Simulation summary

[r2SCAN] Ni-Ag compound Ni5Ag3 (Cmmm), same cell size and shape as Pd5Ag3 (remark: doubtful: the run may have ended in a false, metastable or unconverged electronic or spin state): magnetic moment = 0.42 μB per atom
[r2SCAN+rVV10] cubic SrFeO3: magnetic moment = 0.76 μB per atom; vs experiment: saturation moment per atom = 0.7 μB (in a saturating field, 4 K, pulsed-field magnetization along [111])
[PBEsol] L12 Fe3Pt (Pm-3m), -3% biaxial strain in the (111) plane: magnetic moment = 1.89 μB per atom; vs experiment: unstrained Fe0.75Pt0.25 (Pm-3m): saturation moment per atom = 2.15 μB
[OFR2] Ba2HoSbO6 (Fm-3m) (remark: not the ground state): magnetic moment = 0.40 μB per atom
[LDA] L10 FePt (P4/mmm), at 12 GPa: magnetic moment = 1.49 μB per atom; vs experiment: FePt (P4/mmm) at ambient pressure: net moment = 1.7 μB/atom
[HSE06] Hg4MnSe2Te3 (Imm2) (remark: not the ground state): magnetic moment = 0.50 μB per atom
[SOGGA11] Eu-Sc-Zn compound EuScZn4 (Pmmm): magnetic moment = 1.15 μB per atom
[HSE06] Fe-Tl compound FeTl3 (P42/mnm): magnetic moment = 0.74 μB per atom
[WC] ThCr2Si2-type LaCo2P2 (I4/mmm), at 6 GPa: magnetic moment = 0.21 μB per atom; vs experiment: LaCo2P2 (I4/mmm): net moment = 0.184 μB/atom (at 2 K, from Arrott plots of the magnetisation, on a single crystal)
[HISS] CoPt8 (I4/mmm): magnetic moment = 0.70 μB per atom
[WC] Fe2Co3Ge (iron cobalt germanide) (P-3m1): magnetic moment = 1.65 μB per atom
[r2SCAN] Mn6SSe2Te3 (Pm), same cell size and shape as Mg6SSe2Te3: magnetic moment = 2.50 μB per atom